Calculated properties

HSE06 gives TaNbSi3C5 (P3m1) a density of states within about 0.2 eV of the Fermi level of 0.217 states/eV per atom.

HSE12s predicts that intermetallic Mo5Ru3Ni2 (Cm) (under 10 GPa) has a density of states within about 0.2 eV of the Fermi level of 0.650 states/eV per atom.

rev-vdW-DF2 gives the lutetium silver molybdenum oxide LuAgMo2O8 (P-3m1) (under 15 GPa) a computed band gap of 2.67 eV. Experimentally, LuAgMo2O8 (scheelite-type, I41/a) at ambient pressure has a band gap of 3.08 eV.

HSEsol predicts that CuAgGeS3 (Cm) (-2.25% equibiaxial strain in (001), other strain components zero) has a computed smallest direct gap of 0.745 eV.

GAM gives In4AlP4Sb (Imm2) a formation energy of 0.01 eV/atom.

rVV10 predicts that C16H4Cl4N4 (P-1) (under 0.5 GPa) has a volume of 12.0 Å³/atom. Measurements on C16H4Cl4N4 (P-1) at ambient pressure find a volume of 12.89 Å³/atom (296 K, diffraction).

r²SCAN+rVV10 gives L12 CoPt3 (remark: doubtful: the run may have ended in a false, metastable or unconverged electronic or spin state) a magnetic moment of 0.82 μB/atom. Experimentally, it has a saturation moment per atom of 0.7 μB.

PET-OMat-S (machine-learned potential) predicts that Sr2MgHg3 (Cm) has a shear modulus (Hill average) of 9.52 GPa, a Young's modulus (Hill average) of 25.61 GPa, a Poisson's ratio (Hill average) of 0.345, a longitudinal speed of sound in a polycrystal of 2.326 km/s, a transverse speed of sound in a polycrystal of 1.131 km/s and an elastic Debye temperature of 122.0 K.

TASK gives Ga4TeSe3 (Cm) (+2.4% [010] uniaxial strain) a computed smallest direct gap of 1.671 eV.

rev-vdW-DF2 gives Mg3Cd2S5 (R3m) a hole mass (harmonic mean over directions) of 0.742 m_e.

MACE-MPA-0 (machine-learned potential) gives SnGeS4 (P-42c) (on the lattice of SnGeSe4) a shear modulus (Hill average) of 8.03 GPa, a Young's modulus (Hill average) of 19.12 GPa, an elastic constant C11 of 21.56 GPa, an elastic constant C12 of -0.85 GPa, an elastic constant C13 of 7.72 GPa and an elastic constant C33 of 23.27 GPa.

PBEsol gives SiSn (P-3m1) (+2% [11-20] uniaxial strain) a volume of 27.2 Å³/atom.

rSCAN gives BaAu2GeS2Se2 (P21212) a computed smallest direct gap of 1.172 eV.

HSE06+D3(BJ) gives HfPt2Se4Te2 (Cm) ((001) in-plane biaxial strain of +1%) a computed smallest direct gap of 0.879 eV.

PET-OMat-S (machine-learned potential) predicts that the iron silicide FeSi5 (I4/mcm) has a shear modulus (Hill average) of 43.65 GPa, a Young's modulus (Hill average) of 117.2 GPa, an elastic constant C11 of 230.7 GPa, an elastic constant C12 of 54.51 GPa, an elastic constant C13 of 69.23 GPa and an elastic constant C33 of 270.3 GPa.

rev-vdW-DF2 gives Be2F3I (Cm) (+1.5% [010] uniaxial strain) an energy relative to the unstrained cell of 1.195 meV/atom and a uniaxial stress, positive in tension of 1.524 GPa.

PBEsol gives intermetallic VFeCoAg (Pmmm) (remark: doubtful) a lattice constant a of 3.446 Å, a lattice constant b of 3.743 Å, a lattice constant c of 3.835 Å, a density of 9.185 g/cm³ and a mean distance to the nearest neighbour of 2.544 Å.

r2SCAN gives the magnesium cadmium zinc sulfide MgCd3Zn2S6 (P3m1) an electron effective mass of 0.20 m_e.

PBEsol gives Cu2SnSeS2 (Cc) a volume of 20.6 Å³/atom.

r²SCAN+D3(BJ) gives RuO4 (C2/c) (+2% biaxial strain in the (001) plane) an electron effective mass of 2.32 m_e.

PBEsol predicts that YIrAgAl5 (C2/m) (+1% uniaxial strain along [010]) has a volume of 18.0 Å³/atom.

HSE06 predicts that the manganese beryllium selenide MnBeSe2 (I-42d) (lattice parameters set to MgBeSe2 values) has a magnetic moment of 1.25 μB/atom.

GFN1-xTB (tight binding) gives Ga3BP4 (I-42m) (ordered Fmm2 structure) an energy relative to the P-4m2 order of -34.83 meV/atom.

LAK predicts that AlB2-type CrB2 (+1% [0001] uniaxial strain) has a magnetic moment of 0.00 μB/atom.

PBEsol predicts that the lanthanum lead oxide La4Pb2O (I4/mmm) (-3.6% [100] uniaxial strain) has a density of states within about 0.2 eV of the Fermi level of 1.185 states/eV per atom, an energy relative to the unstrained cell of 10.62 meV/atom and a uniaxial stress, positive in tension of -3.111 GPa.

LDA predicts that ZrS2 (P63/mmc) has a reflectance at 589 nm of 24.04 %, a refractive index at 589 nm of 2.538, an extinction coefficient at 589 nm of 0.921, a refractive index at 193 nm of 2.063 and an extinction coefficient at 193 nm of 2.034. In the lab, ZrS2 (P-3m1) shows a refractive index of 1.74 (at 589 nm, least principal value).

N12-SX predicts that the thallium lead bromide TlPbBr3 (Pnma) has a computed smallest direct gap of 3.664 eV.

r2SCAN gives Na2Mg2AsP (P-4m2) a computed band gap of 1.85 eV.

r²SCAN+rVV10 gives the cesium nickel rhodium chloride CsNiRhCl6 (P-31m) a formation energy of -1.19 eV/atom.

r2SCAN predicts that InAl6As3Sb4 (R3m) has a formation energy of -0.34 eV/atom.

HSE06 predicts that the cadmium magnesium selenide CdMg3Se4 (Pmm2) has an onset of strong absorption (10 per μm) of 4.106 eV, a reflectance at 589 nm of 14.51 %, a refractive index at 589 nm of 2.231, an extinction coefficient at 589 nm of 0.000, a refractive index at 193 nm of 2.609 and an extinction coefficient at 193 nm of 1.692.

r2SCAN predicts that intermetallic TaRhCoCd (I-4m2) (lattice parameters set to TaRhCoZn values) has a magnetic moment of 0.00 μB/atom.